LAK run on LiAsF6 (lithium hexafluoroarsenate) in R-3, neutral F self-interstitial (F(i)), periodic cell with 32 atoms finished: net spin magnetization integrated over the cell = 1 μ_B, largest local spin magnetic moment μ_spin = 0.748 μ_B
DFT-PBE run on GaAlSb2 in P3m1, neutral Sb vacancy (site 1 of 6), 36-atom cell, from the pure elements (remark: doubtful: it includes the strain energy of another functional's geometry) finished: energy of formation = 1.8 eV
DFT (LDA) run on NbP (niobium phosphide) in P-6m2, (11-20)-oriented surface, slab thickness = 8.3 Å (remark: doubtful: it includes the strain energy of another functional's geometry) finished: specific surface energy = 2.6 J m-2
HSE06@PBE run on NaTlO2 in R-3m finished: computed widest gap in the density of states around EF = 1.780 eV, computed HOMO-LUMO gap = 1.780 eV
PBE+D3(BJ) run on In2TeSe in R3m (remark: without LO-TO splitting) finished: highest phonon wavenumber at q = 0 (without LO–TO splitting) = 209 cm-1
DFT-PBE run on Ru3Al2Si in P-3m1 finished: DOS within ~0.4 eV of EF = 0.502 states/eV per atom
rev-vdW-DF2 run on PbSb2Te4 in R-3m, ultrathin sheet, 1 layer thick finished: E_vac − E_CBM = 4.5 eV
DFT-PBEsol run on MgGeO3 in C2/m finished: lowest Γ-point phonon frequency excluding acoustic modes (imaginary reported as negative) = 136.1 cm-1
r2SCAN+D3(BJ) run on NbMoS2Se2 in P3m1, Sb substituting for Mo, 1 in 4 finished: DOS within ~0.4 eV of EF = 0.452 states/eV per atom
DFT-PBEsol run on CaSO4 in F-43m, (110) surface, 9.0 Å film finished: E_vac − E_CBM = 2.5 eV
PBE+U run on HfVO4 in Pmn21 finished: largest local spin magnetic moment μ_spin = 1.076 μ_B
DFT-PBE run on K4SeS in P4/mmm finished: bulk modulus B = 17 GPa
SevenNet-0+D3(BJ) (machine-learned potential) run on MgZnO2 in P3m1, neutral Zn monovacancy (VZn), 36-atom cell, chemical potentials of the pure elements finished: energy of formation = 5.5 eV
BLYP run on Li4NH (lithium nitride hydride), film with its surfaces parallel to the (001) planes, thickness: approx. 10 Å finished: E_vac − E_CBM = 0.4 eV
r2SCAN+D3(BJ)-ATM run on As2Te3 (arsenic telluride) in C2/m, ultrathin sheet, 2-layer stack finished: E_vac − E_CBM = 4.2 eV
HSE06@PBE run on Pb5S4Se(100) in C2/m, slab thickness = 6.2 Å finished: ionization potential = 5.2 eV
DFT-PBEsol run on Na2CdSnS4(001) in I-42m, slab thickness = 6.6 Å finished: ionization potential = 6.4 eV
rVV10 run on WSSe in R3m, ultrathin sheet, 2-layer stack (remark: doubtful) finished: E_vac − E_CBM = 3.4 eV
DFT-r2SCAN run on MgAgAs-type TiPtGe finished: computed widest gap in the density of states around EF = 1.092 eV, computed HOMO-LUMO gap = 1.092 eV
SevenNet-l3i5 (machine-learned potential) run on Ru2ZnGe in P4/mmm, neutral Zn monovacancy (VZn), 32-atom cell, chemical potentials of the pure elements finished: energy of formation = 2.3 eV
HSE06@PBE run on Mg2AsI(11-20) in R3m, slab thickness = 8.9 Å finished: E_vac − E_CBM = 3.5 eV
DFT-PBEsol run on Ta2Mo2AsP3 in Cm finished: formation energy per atom = -0.8 eV/atom
DFT-PBE run on FeSi-type RuSi in P213, (001) surface, 11.7 Å film (remark: doubtful: it includes the strain energy of another functional's geometry) finished: specific surface energy = 2.0 J m-2
DFT (LDA) run on WMoS2Se2 in Pm, neutral S-on-Se antisite (site 4 of 4), 24-atom cell, from the pure elements (remark: doubtful: it includes the strain energy of another functional's geometry) finished: energy of formation = -0.7 eV
r2SCAN+D3(BJ) run on MoSSe in Pnma, neutral Se-on-S antisite, 24-atom cell, from the pure elements finished: energy of formation = 0.5 eV
DFT (LDA) run on β-mercury sulfide, Al substituting for Hg (AlHg), site fraction 1/16 finished: computed HOMO-LUMO gap = 0.000 eV
DFT-r2SCAN run on Si4C in Cm finished: DOS within ~0.4 eV of EF = 0.127 states/eV per atom
DFT-PBE run on diamond cubic silicon finished: average volume per atom = 20 Å3/atom [experiment: volume 20.02 Å³/atom (298 K, diffraction)]
SevenNet-0 (machine-learned potential) run on InSc2N3 in Immm finished: average volume per atom = 12 Å3/atom
DFT (LDA) run on In3PAsSb(010) in Cm, slab thickness = 8.7 Å (remark: doubtful: it includes the strain energy of another functional's geometry) finished: specific surface energy = 0.6 J m-2
DFT-PBEsol run on MgSc2GeO6 in P21/c, (010) surface, 10.6 Å film finished: specific surface energy = 1.5 J m-2
DFT-PBE run on WMoTe4 in P-6m2 (remark: doubtful) finished: orientationally averaged electronic relative permittivity εr,∞ = 16.39